{"compound": "corundum-type Mg4Ta2O9", "space_group": "P-3c1", "method": "HSEsol", "V/N [Å³ per atom]": 11, "expt.": "volume 10.82 Å³/atom (diffraction)"}
{"compound": "Nb2CAs MAX phase", "space_group": "P63/mmc", "method": "SCAN", "V/N [Å³ per atom]": 14}
{"compound": "Gd(NO3)(OH)2", "space_group": "P21", "method": "LAK", "V/N [Å³ per atom]": 10, "expt.": "volume 10.11 Å³/atom (296 K, diffraction)"}
{"compound": "Ba2YInTe5", "space_group": "Cmc21", "method": "MS2", "V/N [Å³ per atom]": 36, "expt.": "volume 35.49 Å³/atom (153 K, diffraction)"}
{"compound": "AlB2-type LuB2", "space_group": "P6/mmm", "method": "rev-vdW-DF2", "V/N [Å³ per atom]": 11, "expt.": "volume 11.26 Å³/atom (diffraction)"}
{"compound": "antimony(III) fluoride (SbF3)", "space_group": "Ama2", "method": "MS2", "V/N [Å³ per atom]": 16, "expt.": "volume 16.76 Å³/atom (diffraction)"}
{"compound": "YNiAl", "space_group": "P-62m", "method": "r2SCAN+D4", "V/N [Å³ per atom]": 18}
{"compound": "Rb(H2SeO3)(HSeO3)", "space_group": "P212121", "method": "HSEsol", "V/N [Å³ per atom]": 14, "expt.": "volume 13.84 Å³/atom (diffraction)"}
{"compound": "wurtz-stannite Cu2CdSiS4", "method": "PBE0", "V/N [Å³ per atom]": 19, "expt.": "volume 19.24 Å³/atom (diffraction)"}
{"compound": "thallium lead iodide (TlPbI3)", "space_group": "Cmcm", "method": "revTPSS", "V/N [Å³ per atom]": 42, "expt.": "volume 40.81 Å³/atom (diffraction)"}
{"compound": "CuAs2O4", "space_group": "P42/mbc", "method": "r2SCAN, at 300 K with vibrations", "V/N [Å³ per atom]": 15, "expt.": "volume 14.65 Å³/atom (diffraction)"}
{"compound": "lanthanum tritelluride (LaTe3)", "space_group": "Cmcm", "method": "r2SCAN+rVV10", "V/N [Å³ per atom]": 32}
{"compound": "mercuric sulfate (HgSO4)", "space_group": "Pmn21", "method": "HSE06", "V/N [Å³ per atom]": 13, "expt.": "volume 12.59 Å³/atom (diffraction)"}
{"compound": "K2FeGe3Se8", "space_group": "P21", "method": "revPBE", "remark": "it relaxed far from the starting structure", "V/N [Å³ per atom]": 34, "expt.": "volume 28.22 Å³/atom (153 K, diffraction)"}
{"compound": "calcium fluoride phosphate (Ca5(PO4)3F)", "space_group": "P63/m", "method": "r2SCAN+D4", "V/N [Å³ per atom]": 12, "expt.": "volume 12.52 Å³/atom (diffraction)"}
{"compound": "hcp cadmium metal", "method": "HSE06", "V/N [Å³ per atom]": 22, "expt.": "volume 21.59 Å³/atom (diffraction)"}